Calculated properties

formula & space group & case & theory & remark & volume [A^3/atom] & experiment \\
\hline
Ti2NbVO8 & Cm & +1% biaxial strain in the (001) plane & DFT-PBEsol & - & 12.3 & - \\
WCrGa8 & C2/m & - & DFT-PBE & - & 15.9 & - \\
body-centered cubic titanium & - & - & PBEsol+SOC & - & 16.5 & volume = 17.68 Å³/atom (298 K, diffraction) \\
Fe12Pt3Pd & I4/mmm & - & DFT-PBEsol & - & 12.4 & - \\
GeSi3 & P3m1 & - & DFT-PBEsol & - & 20.6 & - \\
HfWO4 & Pmn21 & (001)-plane biaxial strain: -1.2% & PET-OMat-S (machine-learned potential) & doubtful: it relaxed to a cell whose proportions differ from the given one's by over 8% & 12.4 & - \\
ferroelectric lithium metaniobate & R3c & - & DFT-PBEsol & - & 10.5 & volume = 10.62 Å³/atom (293 K, diffraction) \\
GaAl4As5 & Imm2 & under uniaxial strain of -0.5% in the [001] direction & DFT-PBE & - & 23.7 & - \\
GeHfO3 & Pm-3m & - & DFT-PBE & - & 13.9 & - \\
HfSiC2 & P63mc & 7.5 GPa & DFT-PBEsol & - & 12.5 & - \\
Al2NP & P3m1 & - & optB88-vdW & - & 15.3 & - \\
In2BSb3 & Imm2 & - & DFT-PBEsol & - & 28.1 & - \\
Sc3In3AlN7 & Cm & +3% biaxial strain in the (001) plane & MACE-MPA-0 (machine-learned potential) & - & 12.3 & - \\
PbBi2Te4 & I-4m2 & 3 GPa & DFT-PBEsol & - & 32.8 & - \\
In2Ga3AlAs6 & Cm & - & DFT-r2SCAN & - & 24.6 & - \\
RhHgPb4 & I422 & - & revTPSS & - & 24.5 & - \\
BaMnSb2 & I4/mmm & -1.5% uniaxial strain along [001] & MACE-MPA-0 (machine-learned potential) & - & 30.6 & unstrained BaMnSb2 (I4/mmm): volume = 31.22 Å³/atom (diffraction) \\
Zr2Pt3S2Se8 & P-3m1 & under uniaxial strain of +3.6% in the [11-20] direction & GFN1-xTB (tight binding) & doubtful: it relaxed to a cell whose proportions differ from the given one's by over 8% & 20.2 & - \\
β-Mg3As2 & P-3m1 & - & PET-OMat-S (machine-learned potential) & - & 21.6 & Mg3As2 (Pn-3m): volume = 22.70 Å³/atom (diffraction) \\
WNi2Al & Fm-3m & 16 GPa & DFT-PBE & - & 12.1 & - \\
ZrGeO4 & Pmn21 & - & MACE-MPA-0+D3(BJ) (machine-learned potential) & - & 11.3 & ZrGeO4 (I41/a): volume = 10.41 Å³/atom (diffraction) \\
selenium disulphide (SeS2) & C2 & 33% unlike-species pairs, P1 ordering & PBE+D3(BJ) & - & 23.8 & - \\
Co4Ni4Si3Ge & Pm & under uniaxial strain of -2% in the [010] direction & GFN1-xTB (tight binding) & - & 11.3 & - \\
Nb4CN3 & P-6m2 & - & PET-OMat-S (machine-learned potential) & - & 11.4 & - \\